Simulation summary

Within DFT (r2SCAN), Pb3Sn3Se2Te4 (space group C2/m) is found to have a mean atomic volume of 31.9 Å³ per atom.

Within DFT (r2SCAN), InPb (space group P4/mmm) (on the lattice of InSn) (remark: without LO-TO splitting) is found to have a highest phonon wavenumber at q = 0 (without LO–TO splitting) of 87 cm^-1.

Within GW (G₀W₀@HSE06), InPS3Se (space group P1) (+3% uniaxial strain along [001]) is found to have a calculated lowest direct band-gap energy E_dir of 3.957 eV.

Within hybrid DFT (HSE06), Pb2Ge3C (space group Cm) is found to have a mean atomic volume of 23.8 Å³ per atom.

Measurements on YP (Fm-3m) find a volume of 22.69 Å³/atom (diffraction). rock-salt YP (space group Fm-3m) was studied in DFT (LDA), where its mean atomic volume equals 21.5 Å³ per atom.

Within rMS-RPBEl, Ba2SrNa (space group F-43m) (on the lattice of Ba2SrCa) (remark: doubtful) is found to have a Fermi velocity averaged over the Fermi surface of 2.463 10⁵ m/s.

Within r2SCAN+rVV10, HfCl2I2 (space group P2/c) is found to have a mean atomic volume of 34.4 Å³ per atom.

Within DFT (PBEsol), SrMgSi (space group F-43m) is found to have a mean atomic volume of 27.8 Å³ per atom.

Ba2ScRuO6 (space group Fm-3m) was studied in hybrid DFT (HSE06) (remark: not the ground state; without LO-TO splitting), where its highest phonon wavenumber at q = 0 (without LO–TO splitting) equals 781 cm^-1.

InGaSb2P4 (space group Amm2) was studied in HSEsol, where its calculated energy band gap equals 0.00 eV.

Within DFT (PBEsol), CoRhIn2O8 (space group P-1) (remark: doubtful) is found to have a mean atomic volume of 11.0 Å³ per atom.

Mg2AuAg (space group P4/mmm) was studied in mBEEF, where its DOS near E_F (about ±0.2 eV) equals 0.263 states/eV per atom and its Fermi velocity averaged over the Fermi surface equals 12.48 10⁵ m/s.